Calculated properties

r2SCAN gives Ba1 Cu1 Rh1 Zn1 (R3m, no. 160) a V/N of 22.6 Å³/atom.
r2SCAN+rVV10 predicts that Se6 Sr1 Ta3 (P63/mcm, no. 193) has a V/N of 24.5 Å³/atom.
r2SCAN gives TaCoIrPt (Pmmm) a V/N of 14.3 Å³/atom.
r2SCAN+rVV10 predicts that Se4 Ta1 Zr1 (P2/m, no. 10) has a V/N of 23.6 Å³/atom.
r2SCAN+rVV10 predicts that Cl6 S4 Zr1 (P-1, no. 2) has a V/N of 25.6 Å³/atom.
r2SCAN predicts that Ba6 Ga5 N1 (R-3c, no. 167) has a V/N of 31.5 Å³/atom.
r2SCAN+rVV10 predicts that Ge1 Se2 Sn1 Y4 (I-4m2, no. 119) has a V/N of 25.8 Å³/atom.
r2SCAN gives Ce1 Ir1 Si2 Tc1 (I-4m2, no. 119) a V/N of 17.4 Å³/atom.
When AlTaO4 (C2/m) is measured, the volume is 11.73 Å³/atom (diffraction). r2SCAN gives AlTaO4 (aluminum tantalate) (P21/c, no. 14) a V/N of 10.3 Å³/atom.
r2SCAN gives Al2 Ba1 Rh1 (Cmcm, no. 63) a V/N of 23.9 Å³/atom.
r2SCAN predicts that Al1 Cu3 Y3 (C2/m, no. 12) has a V/N of 20.9 Å³/atom.
r2SCAN+rVV10 gives C16H10ClN3O2Zn (P21/m) a V/N of 9.9 Å³/atom.
r2SCAN predicts that Co6 Mn5 Ru1 (Cmmm, no. 65) has a V/N of 11.9 Å³/atom.
Experiment gives C6H4AgN5 (P-1) a volume of 11.02 Å³/atom (298 K, diffraction). r2SCAN+rVV10 predicts that C6H4AgN5 (P-1) has a V/N of 10.3 Å³/atom.
r2SCAN+rVV10 predicts that Cl1 I3 Th1 (C2/m, no. 12) has a V/N of 42.0 Å³/atom.
r2SCAN+U gives Cu3 O12 Rh4 Sr1 (Im-3, no. 204) a V/N of 10.4 Å³/atom.
r2SCAN predicts that Hf4Mn3Ru (P4/mmm) has a V/N of 16.4 Å³/atom.
r2SCAN gives Ag1 Hf1 Rh2 (P4/mmm, no. 123) a V/N of 15.8 Å³/atom.
r2SCAN+rVV10 gives Se4 Sn1 Zr1 (P2/m, no. 10) a V/N of 26.1 Å³/atom.
r2SCAN gives Si4 Ta3 Ti2 (P21/c, no. 14) a V/N of 15.6 Å³/atom.
Experimentally, Na2Cu2Si4O11·2H2O (P-1) has a volume of 10.85 Å³/atom (293 K, diffraction). r2SCAN+U gives Na2Cu2Si4O11·2H2O (P-1, no. 2) a V/N of 10.8 Å³/atom.
r2SCAN+rVV10 gives Be1 Cl4 In2 (I-42m, no. 121) a V/N of 23.4 Å³/atom.
r2SCAN predicts that As3 Ti5 (P63/mcm, no. 193) has a V/N of 15.9 Å³/atom.
r2SCAN gives Au6 Ge1 Sn2 (C2/m, no. 12) a V/N of 21.1 Å³/atom.
r2SCAN gives CaLa5Al3 (P63/mcm) a V/N of 30.4 Å³/atom.
r2SCAN gives Fe1 Pt3 Sc4 (P4/mmm, no. 123) a V/N of 17.4 Å³/atom.
r2SCAN+rVV10 predicts that CsYbTe4 (P4/nbm) has a V/N of 36.6 Å³/atom.
r2SCAN+U predicts that Fe1 Mn3 O16 P4 (Pm, no. 6) has a V/N of 11.5 Å³/atom.
r2SCAN predicts that Mo3 Nb1 V8 (P3m1, no. 156) has a V/N of 14.4 Å³/atom.
r2SCAN gives F6 Fr2 Ga1 Li1 (P-3m1, no. 164) a V/N of 17.9 Å³/atom.
r2SCAN gives Hf1 Ni1 Pu2 S5 (Cmc21, no. 36) a V/N of 19.4 Å³/atom.
r2SCAN gives Ni1 P2 Ru3 (Pmc21, no. 26) a V/N of 12.6 Å³/atom.